First-principles data

Pt5ZnP in P4/mmm, neutral Zn-on-Pt antisite (12-fold site), 28-atom cell by PBE => DOS near EF (about ±0.4 eV) 0.300 states/eV per atom
hexagonal Ba₂Ag₂PBi in #187, (11-20) face, 4.7 Å film by PET-MAD-S 1.6 (machine-learned potential) => surface energy γ 0.62 J m⁻²
rhombohedral SrHg in #166 by LDA => DOS near EF (about ±0.4 eV) 0.648 states/eV per atom
monoclinic Ta₃Ti₂C₅ in #12, neutral missing C atom (site 3 of 3), 30-atom cell by optB88-vdW => DOS near EF (about ±0.4 eV) 0.303 states/eV per atom
orthorhombic CdZn₂O₃ in #36, neutral missing Cd atom, 24-atom cell, from the pure elements by r2SCAN => formation enthalpy 5.00 eV
triclinic Zn₄Sn₂SiGeN₈ in #1 by PBE => mh* (harmonic average over directions) 0.425 m0, ΔE_mix vs. Pc Zn₂SnGeN₄ and Pc Zn₂SnSiN₄ 2.484 meV per atom
tetragonal LaAu₂Si₂ in #139, (100) face, 6.6 Å film by PW91 => DOS near EF (about ±0.2 eV) 0.518 states/eV per atom
monoclinic VSnS₃Se in #11, sheet, 2 layers by PBE+D3(BJ) => vacuum work function 5.60 eV
cubic ordered CdTe₀.₇₅Se₀.₂₅ in #215 by Stillinger-Weber (force field) => Debye characteristic temperature from elastic data 202.2 K
PbSeO3 in P21/m, (001) surface, 19.2 Å film by HSE06@PBE => calculated lowest direct bandgap 4.189 eV [expt.: bulk PbSeO3 (P21/m): band gap = 3.17 eV]
CsCl-type ruthenium monosilicide, (110) face, 6.2 Å film by PBEsol => vacuum work function 4.96 eV
monoclinic Sn₂Pb₂Si₄C₅Ge₃ in #6 by PBEsol => DOS near EF (about ±0.4 eV) 0.202 states/eV per atom, ΔE_mix vs. Pm Sn₄Si₄C₅Ge₃ and Pm Pb₄Si₄C₅Ge₃ -15.11 meV per atom
rhombohedral BiFeO3 in R3c, neutral Fe vacancy, 30-atom cell by PBEsol => average outward breathing displacement of the defect's nearest neighbours 0.200 Å, largest atomic shift in the host crystal 0.246 Å
hexagonal boron nitride in #187, neutral missing N atom (site 1 of 2), 36-atom cell by B3LYP => calculated max. energy gap near EF 2.998 eV, calculated HOMO-LUMO gap 1.085 eV, net spin magnetization integrated over the cell 0.998 Bohr magnetons, max. atomic spin moment ms 0.100 Bohr magnetons [expt.: undoped BN (P-6m2): optical gap = 6.04 eV (deep-UV cryogenic micro-photoluminescence of the exciton)]
CdI2-type MgI2 in P-3m1, sheet, 3 layers by PBE+D3 => electron affinity χ 2.76 eV
δ-MoN in P63mc by r2SCAN => DOS near EF (about ±0.4 eV) 0.362 states/eV per atom
MoTeSe, sheet by PBEsol => effective mass of electrons 0.60 m0
orthorhombic In₃Na₅O₄ in #25, Pb substituting for In (3-fold site), 11.1% Pb by PBE => DOS near EF (about ±0.4 eV) 0.105 states/eV per atom
monoclinic In₂GaAl₃N₆ in #8, neutral missing N atom (next to 2 Al, 1 Ga and 1 In), 36-atom cell by PBEsol => average outward breathing displacement of the defect's nearest neighbours -0.023 Å, largest atomic shift in the host crystal 0.273 Å
triclinic MoReS₂Se₂ in #1, As substituting for S (site 4 of 4), 1 in 8 by PBE+D3(BJ) => DOS near EF (about ±0.4 eV) 0.331 states/eV per atom
cadmium germanium nitride, (11-20) film, about 8 Å thick (on the ordered crystal's own axes), with Hg for the outermost Cd by HSEsol => electron affinity χ 5.10 eV
KBiS2 in R-3m, (11-20) surface, 4.2 Å film by PBE => surface energy γ 0.20 J m⁻²
D023 zirconium trialuminide in #139 by EAM (force field) => average volume per atom 18.5 Å^3/atom [expt.: volume = 17.34 Å³/atom (diffraction)]
trigonal TiSiC₂ in #156, In substituting for Ti (site 2 of 3), 1 in 9 by PBEsol => unit-cell parameter a 3.176 Å, lattice constant c 16.09 Å, ⟨dNN⟩ (dopant site, 4-fold coordination) 2.189 Å, relative change in mean atomic volume 1.345 %
monoclinic TaVO₅ in #11, (010) face, 9.3 Å film by PET-MAD-S 1.6 (machine-learned potential) => surface energy γ 0.74 J m⁻²
zinc-blende hafnium carbide, (110) face, 10.7 Å film by LDA (remark: doubtful: the gap is so narrow that the bands may be crossed or inverted) => calculated Eg 0.13 eV
Si in I-43m, P substituting for Si (site 2 of 4), 2.17% P by HSE06 => max. atomic spin moment ms 0.019 Bohr magnetons
tantalum nitride, (11-20) film, about 7 Å thick, with V for the outermost Ta by RPBE => DOS near EF (about ±0.2 eV) 0.295 states/eV per atom, near-EF spin polarization 22.02 %, max. atomic spin moment ms 1.285 Bohr magnetons
Heusler Ni₂MnSn, (110) face, 6.4 Å film by PBE => DOS near EF (about ±0.2 eV) 0.627 states/eV per atom, near-EF spin polarization -11.37 %
orthorhombic ZrScBC₂ in #63 by r2SCAN => DOS near EF (about ±0.4 eV) 0.204 states/eV per atom, ΔE_mix vs. I4/mmm Sc₂BC₂ and I4/mmm Zr₂BC₂ -29.63 meV per atom
delafossite CuInO2 in R-3m, Co substituting for Cu, 1 in 7 by r2SCAN => calculated max. energy gap near EF 0.264 eV, calculated HOMO-LUMO gap 0.000 eV
PbFCl-type lanthanum oxychloride, Te substituting for Cl, 1 in 8 by r2SCAN => net spin magnetization integrated over the cell 1 Bohr magnetons, max. atomic spin moment ms 0.406 Bohr magnetons